{"compound": "bismuth tungstate", "space_group": "Pca21, orthorhombic", "method": "DFT-PBE", "formation energy [eV per atom]": -1.70, "lab value": "formation enthalpy -1441 kJ/mol (oxide-melt solution calorimetry)"}